DFT results

We ran r2SCAN on orthorhombic ordered Zr0.2Ti0.8N (space group Immm) (under biaxial strain of +2% in the (001) plane, other dimensions fixed) and found that its density of states within about 0.2 eV of the Fermi energy is 0.442 states/eV per atom, its E_strain is 15.77 meV per atom and its half-trace of the in-plane stress tensor (compression negative) is 12.33 GPa.
We ran PBEsol on tetragonal ordered In0.75Ga0.25Te (space group I422) and found that its formation enthalpy is -0.21 eV atom⁻¹.
We ran mBJ on tetragonal ordered Ba0.5Ca0.5Hf0.5Zr0.5O3 (space group I-4) (ε_biax = +1% in the (100) plane) and found that its calculated direct band gap is 4.885 eV.
When rhombohedral Al2NP (space group R3m) is calculated with r2SCAN+rVV10, the lowest optical phonon frequency at Γ (imaginary shown as negative) is 157.8 cm⁻¹.
We ran PBE on hcp Zn (space group P63/mmc) (+2% uniaxial strain along [0001], other dimensions held) (remark: doubtful) and found that its Fermi-surface average of vF is 14.57 10⁵ m/s and its E_strain is 1.935 meV per atom.
When orthorhombic NiPdPtCo (space group Cmmm) is calculated with PBE, the unit-cell edge length a is 7.505 Å, the b is 10.68 Å, the c is 2.683 Å, the ρ is 12.95 g cm⁻³, the mean nearest-neighbour distance is 2.567 Å and the minimum first-shell distance around Pd is 2.575 Å.
We ran PBEsol on GaAlAs2 (space group Cm) (-1.6% uniaxial strain along [100]) and found that its volume per atom is 22.8 Å3/atom.
When cubic FeNaCs2F6 (space group Fm-3m) is calculated with PBE+U, the calculated VBM–CBM gap is 3.78 eV.
When monoclinic ordered Ga0.4Al0.6As (space group C2) is calculated with HSE06@PBE, the calculated VBM–CBM gap is 2.07 eV.
When BaNiF4 (space group Cmc21) (+1.5% uniaxial strain along [100]) is calculated with PBEsol, the volume per atom is 14.3 Å3/atom. In the lab, unstrained BaNiF4 (Cmc21) shows a volume of 14.59 Å³/atom (296 K, diffraction).
When monoclinic HfSi3O8 (space group C2) is calculated with r2SCAN+rVV10, the calculated VBM–CBM gap is 5.59 eV.
We ran PBE on rhombohedral Au4BeO6 (space group R-3m) and found that its volume per atom is 15.2 Å3/atom.
When rhombohedral Fe2LaAlO6 (space group R3) is calculated with PBEsol, the magnetic moment per atom is 0.00 μB per atom.
When trigonal ordered Hg0.5Zn0.5S (space group P3m1) is calculated with PET-OMat-S (machine-learned potential), the lowest optical phonon frequency at Γ (imaginary shown as negative) is 44.19 cm⁻¹.
When orthorhombic SnZr3Hf4 (space group Pmm2) is calculated with PBE, the volume per atom is 22.8 Å3/atom.
We ran PBEsol on monoclinic GaInO3 (space group C2/m) (under 8 GPa) and found that its CBM effective mass is 0.20 m_0.
We ran PBE on monoclinic Zn3CaO4 (space group Pm) and found that its volume per atom is 13.5 Å3/atom.
When Ni3PO4F3 (space group R3) is calculated with PBE+U, the magnetic moment per atom is 0.00 μB per atom.
When rhombohedral ordered Rb0.5Li0.5TaO3 (space group R32) (with the lattice vectors of KLiTa2O6) is calculated with PBEsol, the hole effective mass (harmonic mean over directions) is 1.806 m_0.
When monoclinic AlGa2As2Sb (space group Cm) (-1.5% uniaxial strain parallel to [001]) is calculated with PBE, the longest Ga bond length in the first coordination shell is 2.668 Å and the average lateral strain is 0.473 %.
We ran PET-OMAD-S (machine-learned potential) on trigonal AlGa3N3P (space group P3m1) and found that its volume per atom is 13.2 Å3/atom.
When rhombohedral ordered CdGe0.5Si0.5O3 (space group R3) is calculated with r2SCAN, the lowest optical phonon frequency at Γ (imaginary shown as negative) is 117.8 cm⁻¹, the average ε∞ is 3.991, the mean long-wavelength refractive index is 1.998 and the optical anisotropy Δn (ne − no) is 0.048.
We ran PBE+D3(BJ) on Mo3VS8 (space group P-6m2) and found that its magnetic moment per atom is 0.07 μB per atom.
When orthorhombic AgLi2Sb (space group Cmcm) is calculated with MACE-MPA-0 (machine-learned potential), the formation enthalpy is -0.40 eV atom⁻¹.